1. dicesium plutonium hexachloride (Cs₂PuCl₆) [P3̄m1, No. 164]: r²SCAN+rVV10 volume per atom 31 A^3/atom [observed: volume 32.26 Å³/atom (diffraction)]
2. Tl2SnBr6 [Fm-3m]: HSEsol volume per atom 31 A^3/atom
3. Sn2(BF4)F3 [Ima2]: r²SCAN+rVV10 volume per atom 15 A^3/atom [observed: Sn2(BF4)F3 (P21/c): volume 16.80 Å³/atom (diffraction)]
4. rubidium hexafluoroarsenate (RbAsF₆) [Fm3̄m, No. 225]: PBE0 volume per atom 24 A^3/atom
5. Ca₃Ga₂N₄ [C2/c, No. 15]: HSE06 volume per atom 14 A^3/atom
6. SrCu₂SiSe₄ [Ama2, No. 40]: PBE volume per atom 24 A^3/atom
7. VFeNi₂ [Pmmm, No. 47]: r2SCAN volume per atom 11 A^3/atom
8. CuTaS₃ [Pnma, No. 62], no spin: r2SCAN volume per atom 20 A^3/atom [observed: CuTaS3 (Pnma): volume 19.80 Å³/atom (diffraction)]
9. thorium oxydifluoride (ThOF₂) [Pm, No. 6]: r2SCAN volume per atom 16 A^3/atom
10. Ba2TiReO6 [R-3m]: r²SCAN+U volume per atom 13 A^3/atom
11. ErFe₂Si₂ [I4/mmm, No. 139]: PBE volume per atom 15 A^3/atom
12. Hf₅NiOs₄ [Cmcm, No. 63]: r2SCAN volume per atom 17 A^3/atom